DFT results

Calculations on Ga2AlN3 [Cm] with MS2 (remark: doubtful: it includes the strain energy of another functional's geometry) yield a ΔE vs. Imm2 order of 3.802 meV/atom.
Calculations on Sr2CaHf2O7 [I4mm] (pressurized to 3 GPa) with GGA-PBE yield a volume change of -2.044 %.
With DFT-LDA, we obtain for ordered Mg0.25Zn0.75Se [P3m1] a volume per atom of 23 Å³/atom.
Calculations on V2H [C2/m] ((001)-plane biaxial strain: +3%, cell clamped out of plane) with PET-OMAD-S (machine-learned potential) yield an elastic strain energy of 19.86 meV/atom and a mean biaxial stress (tension positive) of 10.88 GPa.
Calculations on ScAl3N4 [C2/m] with GGA-PBEsol yield a mean distance d_avg of the 3 nearest atoms from the Sc site of 2.064 Å.
Calculations on ferrite (Fe) (biaxially strained by +3% in the (001) plane) with WC (remark: doubtful) yield a mean biaxial stress (tension positive) of 8.732 GPa.
With GGA-PBE, we obtain for NaYbSe2 [R-3m] an a of 4.080 Å, a c lattice constant of 21.00 Å, a D_calc of 5.827 g/cm3 and an average distance from each atom to its closest neighbor of 2.887 Å. In the lab, it shows a = 4.054, c = 20.746 Å (phase I, rhombohedral, hexagonal axes, powder, synchrotron XRD).
Calculations on AuSbTeSe [R3m] with r²SCAN yield a volume per atom of 25 Å³/atom.
With RPBE, we obtain for PtPd4RuSi3 [Pm] a volume per atom of 15 Å³/atom.
With WC, we obtain for an ultrathin sheet of BiSb5Te9 (uniaxially strained by +0.5% along a shortest lattice vector) a CBM depth below vacuum of 4.3 eV.
Calculations on InAlPAs [P3m1] with PBE+D2 yield a theoretical minimum direct band gap of 0.613 eV.
Calculations on Ag5CuSn2 [P21/m] (uniaxial [001] strain of +2.4%) with r²SCAN yield a theoretical bandgap of 0.0 eV.
Calculations on 2H-WSe2 with rVV10 yield a volume per atom of 21 Å³/atom. Measurements on it find a volume of 20.26 Å³/atom (diffraction).
With GGA-PBE, we obtain for CsBaClI2 [P4/mmm] (remark: doubtful) a mh* (harmonic average over directions) of 1.605 mₑ.
Calculations on GeSi4 [Cm] (on the lattice of SnSi4) with GGA-PBE yield a theoretical minimum direct band gap of 1.025 eV.
With PBE+D3(BJ), we obtain for In2SeS [P-6m2] (-1.6% biaxial strain in the (0001) plane) a mh* (harmonic average over directions) of 0.243 mₑ, an elastic strain energy of 4.381 meV/atom and a mean biaxial stress (tension positive) of -1.424 GPa.
Calculations on HfZr3O8 [Amm2] (-1% biaxial strain in the (001) plane) with r²SCAN (remark: doubtful) yield a mh* (harmonic average over directions) of 1.268 mₑ.
Calculations on NbMoS3Se [P3m1] (pressurized to 1.5 GPa) with GFN1-xTB (tight binding) yield a volume per atom of 17 Å³/atom.
Calculations on As2O3 [P-3m1] with r²SCAN yield a volume per atom of 12 Å³/atom. Measurements on As2O3 (P21/c) find a volume of 15.30 Å³/atom (diffraction).
Calculations on rock-salt CdO with GGA-PBEsol (remark: doubtful) yield a density of states N(E) averaged over approximately EF ± 0.2 eV of 0.046 states/eV per atom.
Calculations on MgGaAlO4 [Imma] ((001)-plane biaxial strain: +3%, cell clamped out of plane) with HSE06@PBE yield a theoretical minimum direct band gap of 5.095 eV.
With SevenNet-0 (machine-learned potential), we obtain for HfZrSi2O8 [C222] a volume per atom of 12 Å³/atom.
Calculations on K5AgS3 [P-62m] with r²SCAN yield an average electron effective mass of 0.35 mₑ.
Calculations on MgCoO2 [Pmn21] (+1% biaxial strain in the (010) plane) with rigid-ion Morse (force field) yield a volume per atom of 12 Å³/atom.